DFT (r2SCAN) gives Ba2La3NbO15Ti3 (space group P3c1) a formation energy of -3.50 eV/atom.
r²SCAN+rVV10 predicts that Ag2BeSiS4 (space group I-4) has a calculated least direct gap of 2.84 eV.
DFT (r2SCAN) gives Ni7Ta3 (space group P-1) a volume of 12.4 Å³/atom.
hybrid DFT (HSE06) predicts that alpha-silicon nitride has a calculated least direct gap of 6.21 eV, a density of 3.19 g/cm³ and an energy above competing phases of -509 meV/atom. When it is measured, the optical gap is 5.6 eV (powder, diffuse reflectance edge) and the density is 3.2 g/cm³ (α, ceramic, hot pressed).